{"formula": "(110)-oriented Ga4 Mn1 surface", "sg": "Im-3m, No. 229", "xc": "r2SCAN meta-GGA", "γ_surf [J/m^2]": 1.31}
{"formula": "Ge2 Si1 Zr1", "sg": "Cmcm, No. 63", "xc": "r2SCAN meta-GGA", "E_form [eV per atom]": -0.37}
{"formula": "AgS2", "sg": "P21/c", "xc": "r2SCAN+rVV10", "mass density [g/cm^3]": 4.63, "formation energy with respect to competing phases [meV atom⁻¹]": 130, "cohesive energy Ec [eV per atom]": 3.07}
{"formula": "CaAl2Si2-type BaCd2As2", "sg": "P-3m1", "case": "start: r²SCAN", "xc": "G0W0@r2SCAN", "minimum direct gap from r²SCAN-based G₀W₀ [eV]": 1.00, "direct QP gap minus fundamental QP gap (G_0W_0 from r2SCAN) [eV]": 0.00, "lab value": "band gap 0.73 eV (powder, photoluminescence)"}
{"formula": "K2 Mo3 S4", "sg": "R-3, No. 148", "xc": "HSE06 hybrid DFT", "calculated Eg^dir [eV]": 1.02, "calculated energy gap including spin-orbit interaction [eV]": 0.86}
{"formula": "Ba4Ta2O9", "sg": "P63/m", "xc": "G0W0@r2SCAN (with r2SCAN's spin-orbit coupling added)", "calculated Eg^dir (G0W0+SOC) [eV]": 6.15, "calculated energy of the minimum direct gap above Eg in G₀W₀ with SO coupling [eV]": 0.05}
{"formula": "C2 Sc1 W1", "sg": "P63/mmc, No. 194", "xc": "r2SCAN meta-GGA", "G-modulus [GPa]": 180, "Young's modulus of elasticity [GPa]": 442}
{"formula": "Ba2 Ca2 Cs1 H5 S4 Sr2", "sg": "I4/mmm, No. 139", "xc": "r2SCAN meta-GGA", "calculated VBM–CBM gap [eV]": 2.79}
{"formula": "Sc3ZrP4", "sg": "Pm-3m", "xc": "r2SCAN meta-GGA", "volume [Å³/atom]": 18.6}
{"formula": "(11-20)-oriented La1 P1 Sr1 Te1 surface", "sg": "R3m, No. 160", "xc": "the study of adsorption in HSE06 (starting from r2SCAN's structures)", "remark": "at this coverage", "DFT-HSE06 adsorption energy of atomic hydrogen [eV]": 0.36}
{"formula": "Cd2 P2 Se1 Sr2", "sg": "R-3m, No. 166", "xc": "r2SCAN meta-GGA", "volume [Å³/atom]": 25.9}
{"formula": "K2SeS4", "sg": "P-1", "xc": "HSE06+D3", "calculated Eg^dir [eV]": 2.10, "mass density [g/cm^3]": 2.60}
{"formula": "Ge3 O16 Ti3 Zn4", "sg": "P1, No. 1", "xc": "r2SCAN meta-GGA", "clamped-ion dielectric permittivity ε(∞)": 4.66, "frequency of the lowest Γ-point optical mode [cm-1]": 89, "highest Γ-point phonon frequency including LO–TO splitting [cm-1]": 822}
{"formula": "Cu1 H2 Rb1 S2", "sg": "C2, No. 5", "xc": "r2SCAN meta-GGA", "calculated VBM–CBM gap [eV]": 2.82}
{"formula": "FeB3", "sg": "P21/m", "xc": "r2SCAN meta-GGA", "site magnetic moment (max.) [μ_B]": 0.59, "magnetisation μ0M [T]": 0.00, "magnitude of the spin polarization at the Fermi level [%]": 0.00, "energy of the lowest non-ferromagnetic order relative to the ferromagnetic state [meV per magnetic atom]": -36}
{"formula": "Ga4 Pa1 Pd1 Sb1", "sg": "P4/mmm, No. 123", "xc": "r2SCAN meta-GGA", "G-modulus [GPa]": 41, "Young's modulus of elasticity [GPa]": 107}